Computed values

AlVTi₂N₂ (Imm2, No. 44) was studied in PET-OMat-S (machine-learned potential), where its lowest zone-center optical phonon frequency (negative if imaginary) equals 186.6 cm⁻¹.
Within DFT-r2SCAN, Au₂TlSb (Pm, No. 6) is found to have a heat of formation of -0.02 eV per atom.
Within DFT-PBEsol, NbZr₂C₂N (I4/mmm, No. 139) is found to have a C33 of 613.0 GPa, a C44 of 163.8 GPa, a direction-averaged ωp of 6.214 eV, an intraband plasma energy for polarisation parallel to the basal plane of 6.077 eV, a c-axis unscreened plasma energy of 6.480 eV and a direction-averaged ρλ of 9.613 10⁻¹⁶ Ω m².
Within r²SCANh, RbNaZn2P2 (P-3m1) is found to have a calculated smallest valence-to-conduction band gap at the same k-point of 1.834 eV.
Ga4Se5S (Cm) was studied in r²SCAN+D3(BJ), where its electron effective mass equals 0.17 m0.
When CuYO2 (R-3m) is measured, a = 3.53, c = 17.13 Å (3-layer polytype, powder). Within DFT-HSE06, delafossite CuYO₂ (R3̄m, No. 166) is found to have a unit-cell parameter a of 6.101 angstrom, a lattice constant b of 3.522 angstrom, a unit-cell parameter c of 6.058 angstrom, a density of 4.995 g/cm^3, an average nearest-neighbor distance of 1.939 angstrom and an average distance from Y to its 6 nearest neighbors of 2.279 angstrom.
RuV (P4/mmm, No. 123) was studied in DFT-PBEsol, where its heat of formation equals -0.22 eV per atom.
Zn₂Ni₃Mo (P4/mmm, No. 123) was studied in PBEsol+DMFT, where its largest long-lived d-shell local moment in the paramagnetic state equals 0.080 μ_B, its max. instantaneous d moment equals 1.770 μ_B and its m*/m_band equals 1.275.
Ga₂In₂AsSb₃ (Pmm2, No. 25) was studied in SevenNet-0 (machine-learned potential), where its heat of formation equals -0.15 eV per atom.
Within DFT-PBEsol, TiAg₄Te₄ (I4̄2m, No. 121) (under biaxial strain of -1.5% in the (110) plane) is found to have an average volume per atom of 27.6 Å^3/atom.
Within DFT-r2SCAN, HfSi2GeS8 (Cmm2) is found to have a DOS within ~0.4 eV of EF of 0.143 states/eV per atom.
CdZn3S3Se (R3m) was studied in DFT-PBEsol, where its lowest zone-center optical phonon frequency (negative if imaginary) equals 40.02 cm⁻¹.
LaMg₄Si₃ (P4/mmm, No. 123) was studied in DFT (LDA), where its average volume per atom equals 20.5 Å^3/atom.
TiZrSr₂O₆ (C2/m, No. 12) was studied in rigid-ion Morse (force field), where its average volume per atom equals 13.1 Å^3/atom.
Ag₂MgGeSe₄ (I4̄, No. 82) (uniaxial [100] strain of +1.6%) was studied in PET-MAD-S 1.6 (machine-learned potential), where its average volume per atom equals 25.9 Å^3/atom.
Zn₄Rh₂GeSi (P6̄m2, No. 187) was studied in AM05, where its DOS within ~0.2 eV of EF equals 0.198 states/eV per atom.
AgNiIr₁₀ (I4/mmm, No. 139) was studied in DFT-HSE06, where its heat of formation equals 0.15 eV per atom.
Within DFT-r2SCAN, GaRhZr₄ (I422, No. 97) is found to have an average volume per atom of 19.9 Å^3/atom.
As measured, HgO (Pnma) has a band gap of 2.15 eV (300 K). mercuric oxide (HgO) (Pmmn, No. 59) was studied in DFT-HSE06, where its calculated bandgap equals 1.61 eV.
Pt₆HfSi₄ (P6̄m2, No. 187) was studied in DFT-PBEsol, where its heat of formation equals -0.78 eV per atom.
Ca2ZnO3 (Cc) was studied in evGW0@r²SCAN, where its calculated bandgap equals 4.58 eV.
Within MS2, ZnPdZrMg (F4̄3m, No. 216) is found to have a DOS within ~0.2 eV of EF of 0.493 states/eV per atom and an average Fermi velocity of 4.038 10⁵ m/s.
Within WC, CoTiGe (P6̄2m, No. 189) (under biaxial strain of +1.2% in the (0001) plane) (remark: doubtful: the average over energy may be far from the value at the Fermi level itself, and can even change the other way) is found to have a DOS within ~0.2 eV of EF of 0.820 states/eV per atom.
Within rVV10, GaInSeTe (P3m1, No. 156) is found to have an incompressibility of 27 GPa.
CaZr2TeO8 (Cmmm) was studied in HSE06+BSE, where its lowest direct exciton binding energy equals 0.729 eV and its index of refraction at 589 nm (excitons included) equals 2.036.
Fe₃ZnY₂ (R3̄m, No. 166) was studied in DFT-PBEsol, where its calculated bandgap equals 0.00 eV.
As measured, GeO2 (P42/mnm) has a volume of 9.20 Å³/atom (diffraction). GeO2 (I41/amd) was studied in DFT-PBEsol, where its average volume per atom equals 10.5 Å^3/atom.
Within DFT-PBEsol, monoclinic TaBiBa₂O₆ (under biaxial strain of +2% in the (100) plane) is found to have a lowest zone-center optical phonon frequency (negative if imaginary) of -33.43 cm⁻¹, a mean electronic dielectric constant ε∞ of 5.706 and a static refractive index n(0) averaged over directions of 2.389.
La2CuSi (Amm2) was studied in DFT-PBEsol (remark: without LO-TO splitting), where its top zone-centre optical mode equals 295 cm⁻¹.
Within DFT-r2SCAN, NiMn₂Cr (P4/mmm, No. 123) (uniaxial [100] strain of -0.75%) (remark: doubtful; without LO-TO splitting) is found to have a top zone-centre optical mode of 254 cm⁻¹.
In the lab, Bi2S3 (Pnma) shows a volume of 24.91 Å³/atom (diffraction). Within vdW-DF2, bismuthinite (bismuth sulfide) is found to have an average volume per atom of 28.8 Å^3/atom.
LiYRhSb (F-43m) was studied in DFT (LDA), where its calculated smallest valence-to-conduction band gap at the same k-point equals 1.227 eV.